Simulation summary

Formula; Space group; System; Functional; Cell volume per atom [Å³/atom]; experiment
chalcopyrite ZnGeSb₂; -; under biaxial strain of +1.5% in the (001) plane; PET-OMAD-S (machine-learned potential); 28; -
Ta₆PtAg; Pm-3, #200; -; mBEEF; 17; -
TiZr₂V; F-43m, #216; -; MACE-MPA-0 (machine-learned potential); 19; -
NaGaAs; C2/m, #12; under biaxial strain of -3% in the (001) plane; WC; 23; -
B₃PSb₂; P3m1, #156; -; HSE06; 16; -
KLi₂Sb; Fm-3m, #225; -; PBEsol; 23; -
Ba₃CaTe₄; P4/mmm, #123; -; PBEsol; 39; -
In₂Ga₃P₄Sb; R3m, #160; under biaxial strain of +0.8% in the (0001) plane; PBE0; 24; -
Nb₅Mo; Cmmm, #65; -; TM; 17; -
Te; P3121; -; r2SCAN; 36; volume = 33.99 Å³/atom (diffraction)
HfSnSe₂Te₂; P-3m1, #164; under uniaxial strain of -3.6% in the [0001] direction; r²SCAN+D3(BJ); 28; -
Ba₂AuAlO₄; P4/mmm, #123; -; MACE-MPA-0 (machine-learned potential); 16; -